DFT results

Compound, Symmetry, System, Method, Result, experiment
Al2PSb, P3m1, at 2 GPa, HSE06 hybrid DFT, theoretical minimum vertical band gap 1.003 eV, -
pyrite-type silica, -, pressure: 3 GPa, r2SCAN meta-GGA, theoretical minimum vertical band gap 5.517 eV, "SiO2 (P42/mnm) at ambient pressure: optical gap 8.75 eV (single crystal, 290 K, optical absorption threshold)"
InGa3PAs3, "R3m, no. 160", +2% uniaxial deformation along [1-100], HSE06 hybrid DFT, theoretical minimum vertical band gap 0.745 eV, -
Na3Hg2In3Te8, "P-4, no. 81", pressure: 1.5 GPa, DD-r2SCANH, theoretical minimum vertical band gap 1.661 eV, -
CdGa4P4Se, "R3m, no. 160", -0.5% uniaxial deformation along [0001], SCAN+rVV10, theoretical minimum vertical band gap 1.540 eV, -
NaAuICl, "R3m, no. 160", -, optPBE-vdW, theoretical minimum vertical band gap 2.229 eV, -
K2MgCdP2, "P-4m2, no. 115", using the K2MgCdAs2 cell parameters, HSE06 hybrid DFT, theoretical minimum vertical band gap 1.540 eV, -
Rb3NaI4, "Cmmm, no. 65", -, HSE06 hybrid DFT, theoretical minimum vertical band gap 4.621 eV, -
In4P2BiSb, "P-4m2, no. 115", -, HISS, theoretical minimum vertical band gap 0.240 eV, -
beryllium oxide, "P42/mnm, no. 136", "+4.5% strain along [100], no Poisson relaxation", r2SCAN meta-GGA, theoretical minimum vertical band gap 7.719 eV, unstrained BeO (P63mc): band gap 10.6 eV
In4As2PSb, "I-4, no. 82", -, r2SCAN+D4, theoretical minimum vertical band gap 0.226 eV, -
PbAs2Te4, R-3m, -, r2SCAN+rVV10, theoretical minimum vertical band gap 0.700 eV, -
WMoS4, "P-6m2, no. 187", -, optB88-vdW, theoretical minimum vertical band gap 1.488 eV, "WMoS4 (alloy, P63/mmc): smallest direct gap 1.92 eV (80 K, reflectance)"
Cs2PtF4Cl2, I4/mmm, +1% uniaxial strain along [001], HSE06 hybrid DFT, theoretical minimum vertical band gap 3.613 eV, -
Ga2Te3, I41md, -0.75% biaxial strain in the (001) plane, HSE06 hybrid DFT, theoretical minimum vertical band gap 1.815 eV, -
antimony trioxide, "P21/c, no. 14", (010) plane strained biaxially by -2.4%, HSE06+D3(BJ), theoretical minimum vertical band gap 3.504 eV; strain energy 6.067 meV atom⁻¹; mean biaxial stress (tension positive) -2.462 GPa, "Sb2O3 (Pccn): optical gap 3.32 eV (taking the transition as direct, at an unstated temperature, by diffuse reflectance, on a powder)"